Computed values

Calculations on NbPtS$_{4}$ (C2/m, monoclinic) (external pressure of 3 GPa) with PBE+D3(BJ) yield an a-axis lattice constant of 22.22 Å, a length of lattice vector b of 3.448 Å, a cell parameter along the c axis of 5.850 Å, a density of 6.190 g/cm3, an avg. NN distance r$_{NN}$ of 2.346 Å and an average distance from the Nb site to its 6 nearest neighbors of 2.469 Å.
Calculations on delta1-molybdenum mononitride ((0001) plane strained biaxially by +2.4%) with r2SCAN meta-GGA yield an a-axis lattice constant of 2.930 Å, a cell parameter along the c axis of 2.802 Å, a density of 8.764 g/cm3, an avg. NN distance r$_{NN}$ of 2.197 Å, a min. N–1NN distance of 2.197 Å and a longest N–X distance (X = first-shell neighbor) of 2.197 Å. Experimentally, unstrained MoN (WC type, P-6m2) has a = 2.86, c = 2.804 Å. Experimentally, unstrained MoN (hexagonal) has a density of 9.2 g/cm³ (298 K).
With GGA-PBEsol, we obtain for RbNaO (P4/nmm, tetragonal) an a-axis lattice constant of 4.573 Å, a cell parameter along the c axis of 6.404 Å, a density of 3.086 g/cm3, an avg. NN distance r$_{NN}$ of 2.336 Å, a min. Na–1NN distance of 2.127 Å and a longest Na–X distance (X = first-shell neighbor) of 2.127 Å.
With GGA-PBE, we obtain for Mg6Cu16Si7-type Nb$_{6}$Ni$_{16}$Ge$_{7}$ an a-axis lattice constant of 11.46 Å. In experiments on Nb6Ni16Ge7 (Fm-3m), a = 11.504 Å (Mg6Cu16Si7 type).
Calculations on Li$_{4}$NbCu$_{3}$O$_{8}$ (C2/m, monoclinic) with GGA-PBEsol yield an a-axis lattice constant of 10.74 Å, a length of lattice vector b of 5.688 Å, a cell parameter along the c axis of 5.709 Å, a density of 4.839 g/cm3, an avg. NN distance r$_{NN}$ of 1.980 Å and an angle between the a and c axes of the conventional cell of 120.2 deg.
With GGA-PBE, we obtain for Ga2AlN3 (R3) an a-axis lattice constant of 5.520 Å, a cell parameter along the c axis of 15.53 Å, a density of 5.067 g/cm3, an avg. NN distance r$_{NN}$ of 1.930 Å, a min. Ga–1NN distance of 1.952 Å and a longest Ga–X distance (X = first-shell neighbor) of 1.981 Å.
With GGA-PBEsol, we obtain for silver diphosphide (AgP$_{2}$) (P2$_{1}$/c, monoclinic) ((001) plane strained biaxially by -1%) an a-axis lattice constant of 6.078 Å, a length of lattice vector b of 4.970 Å, a cell parameter along the c axis of 7.812 Å, a density of 5.189 g/cm3, an avg. NN distance r$_{NN}$ of 2.277 Å and a min. Ag–1NN distance of 2.450 Å. Experimentally, AgP2 (P21/c) has a = 6.217, b = 5.059, c = 7.806 Å (on the paper's own axes). Experimentally, unstrained AgP2 (P21/c) has a density of 5.01 g/cm³.
With PBE+U, we obtain for BaErFe$_{4}$O$_{7}$ (P1, triclinic) an a-axis lattice constant of 6.303 Å, a length of lattice vector b of 6.352 Å and a cell parameter along the c axis of 6.394 Å.
With GGA-PBE, we obtain for AuInSTe (R3m) (at 1.5 GPa) an a-axis lattice constant of 4.300 Å, a cell parameter along the c axis of 21.26 Å, a density of 6.900 g/cm3, an avg. NN distance r$_{NN}$ of 2.558 Å, a min. Te–1NN distance of 2.846 Å and a longest Te–X distance (X = first-shell neighbor) of 2.846 Å.
Calculations on PbHgSeTe (R3m, rhombohedral) with GGA-PBE yield an a-axis lattice constant of 4.423 Å, a cell parameter along the c axis of 21.16 Å, a density of 8.537 g/cm3 and an avg. NN distance r$_{NN}$ of 3.002 Å.
With rev-vdW-DF2, we obtain for Al$_{2}$B$_{2}$N$_{3}$As (P3m1, trigonal) an a-axis lattice constant of 2.770 Å, a cell parameter along the c axis of 12.60 Å, a density of 3.818 g/cm3 and an avg. NN distance r$_{NN}$ of 1.762 Å.
Calculations on defect chalcopyrite zinc selenogallate ((001) plane strained biaxially by -1%) with GGA-PBEsol yield an a-axis lattice constant of 5.450 Å, a cell parameter along the c axis of 10.97 Å, a density of 5.307 g/cm3, an avg. NN distance r$_{NN}$ of 2.423 Å, a min. Se–1NN distance of 2.417 Å and a longest Se–X distance (X = first-shell neighbor) of 2.446 Å. Measurements on unstrained ZnGa2Se4 (defect chalcopyrite, I-4) find a = 5.496, c = 10.99 Å (298 K, structure uncertain) and a density of 5.21 g/cm³ (structure uncertain).
With GGA-PBE, we obtain for Ga$_{8}$N$_{5}$P$_{3}$ (P3m1, trigonal) an a-axis lattice constant of 3.467 Å, a cell parameter along the c axis of 22.86 Å, a density of 5.029 g/cm3 and an avg. NN distance r$_{NN}$ of 2.068 Å.
With PBE+D3(BJ), we obtain for BiSbTe$_{3}$ (R3m, rhombohedral) an a-axis lattice constant of 4.330 Å, a cell parameter along the c axis of 30.05 Å, a density of 7.286 g/cm3 and an avg. NN distance r$_{NN}$ of 3.063 Å.
Calculations on LiNiGeO$_{4}$ (Cmcm, orthorhombic) with PBE+U yield an a-axis lattice constant of 5.368 Å, a length of lattice vector b of 8.848 Å and a cell parameter along the c axis of 6.177 Å.
With GGA-PBEsol, we obtain for MoSiC$_{2}$ (P6$_{3}$mc, hexagonal) ((0001) plane strained biaxially by -1%) an a-axis lattice constant of 3.061 Å, a cell parameter along the c axis of 11.17 Å, a density of 5.423 g/cm3, an avg. NN distance r$_{NN}$ of 1.916 Å, a min. Si–1NN distance of 1.858 Å and a longest Si–X distance (X = first-shell neighbor) of 1.940 Å.
Calculations on Ge$_{5}$Si$_{7}$ (Cm, monoclinic) ((001) plane strained biaxially by +0.5%) with GGA-PBEsol yield an a-axis lattice constant of 20.34 Å, a length of lattice vector b of 3.942 Å, a cell parameter along the c axis of 6.761 Å, a density of 3.626 g/cm3, an avg. NN distance r$_{NN}$ of 2.382 Å and a min. Ge–1NN distance of 2.399 Å.
Calculations on Co$_{3}$GeSi$_{2}$ (Cmmm, orthorhombic) ((010) plane strained biaxially by -1%) with GGA-PBEsol yield an a-axis lattice constant of 3.946 Å, a length of lattice vector b of 12.20 Å, a cell parameter along the c axis of 2.733 Å, a density of 7.715 g/cm3, an avg. NN distance r$_{NN}$ of 2.380 Å and a min. Si–1NN distance of 2.370 Å.
Calculations on AlB7N8 (Cm) (at 4 GPa) with PBE+D3(BJ) yield an a-axis lattice constant of 12.55 Å, a length of lattice vector b of 2.558 Å, a cell parameter along the c axis of 8.960 Å, a density of 2.649 g/cm3, an avg. NN distance r$_{NN}$ of 1.458 Å and a min. N–1NN distance of 1.381 Å.
With r2SCAN meta-GGA, we obtain for AgCu$_{4}$ (C2/m, monoclinic) an a-axis lattice constant of 8.761 Å, a length of lattice vector b of 2.680 Å, a cell parameter along the c axis of 6.429 Å, a density of 9.470 g/cm3, an avg. NN distance r$_{NN}$ of 2.517 Å and an angle between the a and c axes of the conventional cell of 122.7 deg.
With GGA-PBEsol, we obtain for ordered Sn$_{0.5}$Si$_{0.5}$C (R3m, rhombohedral) ((0001) plane strained biaxially by +0.8%) an a-axis lattice constant of 3.349 Å, a cell parameter along the c axis of 16.34 Å, a density of 5.361 g/cm3, an avg. NN distance r$_{NN}$ of 1.956 Å, a min. C–1NN distance of 1.852 Å and a longest C–X distance (X = first-shell neighbor) of 2.197 Å.
With r2SCAN meta-GGA, we obtain for Pd$_{2}$CuPb (P$\bar{6}$m2, hexagonal) (external pressure of 4 GPa) an a-axis lattice constant of 3.113 Å, a density of 11.76 g/cm3, an avg. NN distance r$_{NN}$ of 2.648 Å and an average distance from the Pb site to its 12 nearest neighbors of 2.954 Å.
With GGA-PBEsol, we obtain for wurtzite BeO (P63mc) (+0.8% uniaxial strain along [0001]) an a-axis lattice constant of 2.693 Å, a cell parameter along the c axis of 4.413 Å, a density of 2.998 g/cm3, an avg. NN distance r$_{NN}$ of 1.647 Å, a min. O–1NN distance of 1.647 Å and a longest O–X distance (X = first-shell neighbor) of 1.663 Å. Measurements on unstrained BeO (wurtzite, P63mc) find a = 2.698, c = 4.376 Å and a density of 3.02 g/cm³ (ceramic, 298 K).
With r2SCAN meta-GGA, we obtain for cubic rhodium monosilicide (P2$_{1}$3, cubic) an a-axis lattice constant of 4.682 Å, a density of 8.476 g/cm3 and an avg. NN distance r$_{NN}$ of 2.480 Å. In the lab, it shows a = 4.675 Å (FeSi type (B20), X-ray diffraction) and a density of 8.513 g/cm³ (cubic).